Simulation summary

- rhombohedral BaPbTe2 (space group R-3m, no. 166): LDA hole effective mass (harmonic mean over directions) 0.310 m_e, Hill-averaged shear modulus G_H 21.16 GPa, Hill Young's modulus E_H 54.18 GPa, elastic stiffness coefficient c11 66.95 GPa, elastic stiffness coefficient c12 19.77 GPa
- hexagonal Zr4RuAlN2 (space group P-6m2, no. 187): r²SCAN volume 15.7 Å³/atom
- hexagonal BaNi3Zn2 (space group P6/mmm, no. 191): rev-vdW-DF2 DOS within ~0.2 eV of E_F 0.427 states/eV per atom
- monoclinic RbSbO2 (space group C2/c, no. 15): r²SCAN volume 21.0 Å³/atom
- AlB2-type NbB2 (space group P6/mmm, no. 191), (10-10) biaxial strain, ε = -1.6%: r²SCAN volume 9.0 Å³/atom
- rhombohedral CuYTe2 (space group R3m, no. 160): GW (G₀W₀@r2SCAN) computed VBM–CBM gap 0.70 eV; vs experiment: CuYTe2 (low-temperature trigonal, P-3m1): band gap 0.6 eV (ceramic)
- cubic TiCo2Ga (space group Fm-3m, no. 225), (001) biaxial strain, ε = +1.5%: r²SCAN DOS within ~0.2 eV of E_F 0.359 states/eV per atom, ⟨v_F⟩ 3.876 10⁵ m/s, spin polarisation near the Fermi level 74.71 %, maximum site-projected spin moment 0.827 μ_B, strain energy per atom 4.955 meV per atom, avg. in-plane stress (+ = tension) 4.206 GPa
- HfNi5 (space group Cmmm), +3% biaxial strain in the (100) plane: TASK computed VBM–CBM gap 0.00 eV
- monoclinic Sc2WC2 (space group C2/c, no. 15): optB88-vdW DOS within ~0.2 eV of E_F 0.477 states/eV per atom
- rhombohedral PdMnO2 (space group R-3m, no. 166): r²SCAN total magnetic moment per atom 0.95 μ_B/atom
- BaAg2GeSSe3 (space group P1): r²SCAN volume 26.3 Å³/atom
- Na2LiAg3C6 (space group R32): r2SCAN+D3(BJ)-ATM+SOC ΔH_f 0.37 eV per atom